DFT results

When trigonal USc2O6 (space group #150) is calculated with r²SCAN, the density is 6.11 g/cm³, the energy above competing phases is 52 meV/atom and the cohesive energy is 6.96 eV/atom.
When Au2GeF8 (space group P-1) is calculated with r²SCAN+rVV10, the lattice thermal conductivity in its best direction at 300 K by the Boltzmann equation in r2SCAN is 3.26 W/(m K).
When tetragonal ZnCd2MgTe4 (space group #82) is calculated with r²SCAN+rVV10, the net magnetic moment is 0.0 μB/atom.
When monoclinic Mo3La2O12 (space group #15) is calculated with r²SCAN+U, the net magnetic moment is 0.0 μB/atom.
We ran r²SCAN on orthorhombic Tb2BaTe4 (space group #62) and found that its shear modulus is 22 GPa and its Young's modulus is 56 GPa.
When monoclinic HfSbTe (space group #12) is calculated with r²SCAN, the shear modulus is 59 GPa and the Young's modulus is 144 GPa.
When tetragonal CoLa2O4 (space group #138) (temperature: 300) is calculated with Boltzmann equation in r²SCAN+U (remark: without scattering by spins), the mean lattice thermal conductivity in r2SCAN+U at 300 K is 2.50 W/(m K), the lattice thermal conductivity in its worst direction at 300 K by the Boltzmann equation in r2SCAN+U is 2.51 W/(m K) and the ratio of the best direction's lattice thermal conductivity to the worst's at 300 K by the Boltzmann equation in r2SCAN+U is 1.00.
When AgZn2AlSe4 (space group I-42m) is calculated with HSE, the volume is 24 Å³/atom.
When orthorhombic SnZrO4 (space group #65) is calculated with r²SCANh (remark: without LO-TO splitting), the highest zone-center phonon frequency is 780 cm-1.
When half-Heusler TiFeTe is calculated with r²SCAN, the lattice thermal conductivity along a at 300 K by the Boltzmann equation in r2SCAN is 24.16 W/(m K), the lattice thermal conductivity along b at 300 K by the Boltzmann equation in r2SCAN is 24.16 W/(m K), the lattice thermal conductivity along c at 300 K by the Boltzmann equation in r2SCAN is 24.16 W/(m K), the free path beyond which half of the heat is carried at 300 K by the Boltzmann equation in r2SCAN is 66.2 nm, the mean lattice thermal conductivity with one isotope of each element at 300 K by the Boltzmann equation in r2SCAN is 25.68 W/(m K) and the share of the heat-carrying phonons' scattering that is by four-phonon collisions at 300 K by the Boltzmann equation in r2SCAN is 2.7 %.
When the (20-1) surface of Ge2SiAs3 (space group C2/m) is calculated with r²SCAN+D4, the surface energy is 0.1 J/m2.
When Ag2HgGeSe3S (space group Cm) is calculated with HSE, the calculated least direct gap is 0.83 eV and the calculated band gap with spin-orbit coupling is 0.80 eV.
When tetradymite-type Hf2PTe2 (space group R-3m) is calculated with r²SCAN+rVV10, the formation energy is -1.2 eV/atom.
When tetragonal In3Zr (space group #139) is calculated with r²SCAN, the product of λ and the phonons' mean square energy in r2SCAN is 49 meV², the logarithmic mean energy of the phonons that couple in r2SCAN is 12.7 meV and the depairing current density without defects is 0.00 MA/cm².
When trigonal V2Al4O9 (space group #165) is calculated with HSE, the calculated least direct gap is 2.69 eV.
We ran HSE on MgZnPtO4 (space group P4122) and found that its calculated least direct gap is 3.56 eV.
We ran r²SCAN on rhombohedral ZrSc8N6 (space group #148) and found that its resistivity times mean free path is 21.1 10⁻¹⁶ Ω m², its resistivity times mean free path, along the best axis is 15.5 10⁻¹⁶ Ω m², its resistivity times mean free path, along the worst axis is 79.9 10⁻¹⁶ Ω m² and its spin polarisation of the current, negative for the minority spin is 0.00 %.
We ran DD-r²SCANH with spin-orbit coupling on alpha-Zn2V2O7 (space group C2/c) and found that its excess of the least direct gap over the band gap by DD-r2SCANH is 0.13 eV.
We ran r²SCAN on a (023)-oriented orthorhombic ScYSe3 surface (space group #63) and found that its surface energy is 0.6 J/m2.
We ran r²SCAN+U on Zn3MnFe8O16 (space group R3m) and found that its largest longitudinal piezoelectric stress coefficient is 0.08 C/m², its largest longitudinal piezoelectric strain coefficient is 0.4 pC/N, its largest piezoelectric shear coefficient is 0.6 pC/N, its hydrostatic piezoelectric coefficient is 0.1 pC/N, its least principal strain coefficient in a field along the polar axis is -0.2 pC/N and its largest transverse coefficient e31,f of a clamped film is 0.05 C/m².
We ran r²SCAN+rVV10 on monoclinic Cs2GeSe3 (space group #12) and found that its density is 4.31 g/cm³, its energy above competing phases is -33 meV/atom and its cohesive energy is 3.36 eV/atom. As measured, Cs2GeSe3 (monoclinic) has a density of 4.248 g/cm³ (X-ray density).
When Li2Fe3WO8 (space group C2) is calculated with Meep, on r²SCAN+U with the gap of HSE06, the wire-grid extinction ratio at 248 nm is 18.1 dB and the wire-grid transmittance at 248 nm is 56 %.
When orthorhombic MgScO4B (space group #62) (temperature: 300) is calculated with r²SCAN, the lattice thermal conductivity along c at 300 K by the Boltzmann equation in r2SCAN is 4.71 W/(m K).
We ran r²SCAN on a (100)-oriented tetragonal Co4Fe2MnGe surface (space group #139) and found that its surface energy is 2.4 J/m2.
When Y3VO6 (space group R-3) is calculated with r²SCAN+U, the formation energy is -3.6 eV/atom.
We ran HSE on orthorhombic ZrCuKSe3 (space group #63) and found that its calculated band gap is 1.0 eV. In experiments on it, the band gap is 0.9 eV (powder, diffuse reflectance).
We ran r²SCAN, with independent particles on orthorhombic CuAsO4 (space group #63) (gap: HSE06, wavelength: 193, period: 100, width: 30, height: 150) and found that its film's refractive index n at 193 nm is 1.80 and its film's extinction coefficient k at 193 nm is 0.57.
When tetragonal FeNb4Si (space group #124) is calculated with r²SCAN, the density is 7.79 g/cm³, the energy above competing phases is 78 meV/atom, the cohesive energy is 6.09 eV/atom and the states at Fermi level is 0.91 per eV per atom.
We ran r²SCAN+U with the gap of HSE06, with independent particles on Ni2GeO4 (space group Fd-3m) and found that its film's extinction coefficient k at 193 nm is 0.73 and its film's refractive index n at 193 nm is 2.07.
We ran r²SCAN+rVV10 on Ac3SnSe2 (space group C2/c) and found that its width of the hyperbolic range of photon energy is 0.00 eV, its chroma C* is 1, its lightness L* is 60, its redness a* is 0.00, its yellowness b* is -1 and its least plasma energy over polarisations is 3.15 eV.
We ran r²SCAN on orthorhombic Nb2SrKO6F (space group #71) and found that its density is 4.27 g/cm³, its energy above competing phases is 1 meV/atom and its cohesive energy is 6.16 eV/atom.
When a (100)-oriented thiogallate-type Al2CdS4 surface is calculated with r²SCAN+rVV10, the surface energy is 0.8 J/m2.